crystal  space group  system  method  remark  maximum zone-center phonon frequency (no LO-TO splitting) [cm^-1]  measured
Al3Ni5  Cmmm  -  HSE  without LO-TO splitting  405  -
CaN2Cl2  C2/m  (001)-plane biaxial strain: +2.4%, cell clamped out of plane  MACE-MPA-0+D3(BJ) (machine-learned potential)  without LO-TO splitting  2396  -
Cu3Au-type CdPt3  -  -  r²SCAN  without LO-TO splitting  187  -
beta-Co2As2O7  C2/m  -  GGA-PBEsol  doubtful: it relaxed to a cell whose proportions differ from the given one's by over 8%; without LO-TO splitting  911  -
anatase-type TaNO  -  (001)-plane biaxial strain: -1.5%  r²SCAN  without LO-TO splitting  790  unstrained TaNO (P21/c): highest zone-centre phonon = 835 cm⁻¹ (powder, Raman at ambient conditions)
Pb5SSe4  R3m  in the unit cell of Hg5SSe4  r²SCAN  without LO-TO splitting  244  -
hexagonal diamond silicon  -  sheared by +3% between the [1-100] and [0001] axes  PET-MAD-S 1.6 (machine-learned potential)  without LO-TO splitting  509  unstrained Si (4-layer polytype, P63/mmc): highest zone-centre phonon = 516 cm⁻¹ (powder, Raman at room temperature)
InCdAgSe3  Cm  -  r²SCAN  without LO-TO splitting  221  -